First-principles data

Calculations on Cs substituting for Ba (site 1 of 2) in monoclinic Ba2ZnO3 [C2/c] (1 of 8 replaced) with hybrid DFT (HSE06) (remark: doubtful: it includes the strain energy of another functional's geometry) yield a substitution energy of 5.0 eV.
With DFT (r2SCAN), we obtain for Y2Co3RhB4C2 [C222] a mean distance from Co to its 4 nearest neighbours of 2.074 Å.
With MACE-MPA-0 (machine-learned potential), we obtain for the (110) surface of FeSi [Pm-3m] (17.4 Å film) a surface energy of 1.7 J/m².
With hybrid DFT (HSE06), we obtain for Si substituting for O (6-fold site) in tetragonal monostrontium ruthenate [I4/mcm] (1 of 24 replaced) a substitution energy of 5.5 eV.
Calculations on rhombohedral Ti2Fe3Sb2 [R3m] with MACE-MPA-0 (machine-learned potential) (remark: without LO-TO splitting) yield a top optical phonon of 248 cm⁻¹.
Calculations on a substitutional Rh atom in diamond-cubic germanium [Fd-3m] (1 of 32 replaced) with DFT (r2SCAN) yield a lattice constant a of 5.667 Å, a mean distance from the doped site to its 4 nearest neighbours of 2.377 Å and a change in volume per atom of -0.406 %.
Calculations on Ti4Fe3Ni [Pmmm] with hybrid DFT (HSE06) yield a density of states within about 0.4 eV of the Fermi level of 0.492 states/eV per atom.
With DFT (PBEsol), we obtain for the (100) surface plane of orthorhombic iron monoboride [Cmcm] (7.1-Å-thick slab) a work function of 4.8 eV. Measurements on FeB (Pnma) find a work function of 3.6 eV.
Calculations on monoclinic AlTaS4 [P2/m] with HSE06+D3(BJ) yield a theoretical band gap of 0.6 eV.
With rev-vdW-DF2, we obtain for a two-dimensional crystal of monoclinic ZrSnSSe3 [Pm] (1-layer-thick film) (remark: doubtful: differences from other cells or methods may come from unequal k-meshes, smearings or other settings) a cleavage energy of 0.3 J/m².
With DFT (PBEsol), we obtain for monoclinic ordered ScSi0.25Ge0.75 [Cm] a theoretical band gap of 0.0 eV.
With r2SCAN+rVV10, we obtain for monoclinic ordered MoS0.5SeTe0.5 [Cm] (remark: doubtful: it includes the strain energy of another functional's geometry) an energy of formation of -0.7 eV per atom.
Calculations on hexagonal ZrCu2Sn [P63/mmc] with MACE-MPA-0 (machine-learned potential) yield an elastic constant C44 of 50.61 GPa, a Poisson's ratio (Hill average) of 0.365, a longitudinal speed of sound in a polycrystal of 4.662 km/s, a transverse speed of sound in a polycrystal of 2.152 km/s and an elastic Debye temperature of 280.5 K.
Calculations on the (010) surface plane of monoclinic MgPb4S4Se [C2/m] (8.2-Å-thick slab) with hybrid DFT (HSE06) yield a theoretical smallest direct gap of 2.305 eV.
With DFT-LDA, we obtain for a neutral Te vacancy (site 1 of 3) in Y6InTe5 [C2/m] (36-atom cell, from the pure elements) (remark: doubtful: it includes the strain energy of another functional's geometry) a defect formation energy of 4.3 eV.
With hybrid DFT (HSE06), we obtain for the (110) surface plane of chalcopyrite zinc germanium dinitride (9.6-Å-thick slab) an electron affinity of 3.8 eV.
Calculations on Mg substituting for Al (next to 4 Sb) in trigonal GaAl2PSb2 [P3m1] (1 of 18 replaced) with SevenNet-0+D3(BJ) (machine-learned potential) yield a substitution energy of -0.1 eV.
With hybrid DFT (HSE06), we obtain for orthorhombic Ti2NbVO8 [Imm2] a largest spin moment on one atom of 1.623 μB.
With vdW-DF-C09, we obtain for a neutral Te vacancy in CsLaSTe [R3m] (28-atom cell, from the pure elements) (remark: doubtful: it includes the strain energy of another functional's geometry) a defect formation energy of 4.3 eV.
Calculations on the (110) surface plane of tetragonal Sc2NiAl [P4/mmm] (11.3-Å-thick slab) with mBEEF yield a density of states within about 0.2 eV of the Fermi level of 0.758 states/eV per atom.
Calculations on a neutral Y vacancy (11-fold site) in hexagonal Y6Ga2Al [P-62m] (supercell of 27 atoms) with DFT (r2SCAN) yield a density of states within about 0.4 eV of the Fermi level of 1.035 states/eV per atom.
With DFT (r2SCAN), we obtain for monoclinic BaSrCa4O6 [C2/m] a hole mass (harmonic mean over directions) of 1.012 m_e and an energy of mixing from SrCa2O3 and BaCa2O3 in the P-3m1 structure of 7.902 meV/atom.
With vdW-DF-cx, we obtain for monoclinic Au5Ga2Pb2 [C2/m] a density of states within about 0.4 eV of the Fermi level of 0.346 states/eV per atom.
Calculations on Rb2MgMnF6 [P4/mmm] with DFT (r2SCAN) (remark: not the ground state) yield a largest spin moment on one atom of 4.404 μB.
Calculations on the (101) surface plane of tetragonal Nb2Co2In [P4/mbm] (7.0-Å-thick slab) with HISS (remark: doubtful: it includes the strain energy of another functional's geometry) yield a surface energy of 2.2 J/m².
With PET-OMat-S (machine-learned potential), we obtain for the (0001) surface plane of rhombohedral Ag6Al [R-3] (11.6-Å-thick slab) a surface energy of 0.8 J/m².
With HSE06+D3, we obtain for a two-dimensional crystal of monoclinic Sb2SeTe2 [P2/m] (2-layer slab) a theoretical band gap of 0.7 eV. In the lab, bulk Sb2SeTe2 (alloy, R-3m) shows a band gap of 0.38 eV (4.2 K, infrared transmission).
With hybrid DFT (HSE06), we obtain for the (110) surface plane of tetragonal ordered HgSe0.5Te0.5 [I-42d] (9.0-Å-thick slab) a theoretical band gap of 1.3 eV.
With r2SCAN+rVV10, we obtain for Mn2Pd3 [I4/mmm] (remark: not the ground state) a density of states within about 0.4 eV of the Fermi level of 0.370 states/eV per atom, a spin polarisation near the Fermi level of -30.65 % and a largest spin moment on one atom of 4.215 μB. In experiments on Mn2Pd3 (phase not stated), the ordered moment is 4.1 μB (for Mn, neutron diffraction).
Calculations on orthorhombic FrAgS [Cmcm] with TASK yield a mean electron mass of 0.39 electron masses.
Calculations on orthorhombic Mo3Pt5 [Cmmm] with DFT (r2SCAN) yield a volume of 15 Å³ per atom.
Calculations on the (11-20) surface plane of rhombohedral Hf2Ta2C3 [R3m] (4.8-Å-thick slab) with BEEF-vdW yield a work function of 3.9 eV.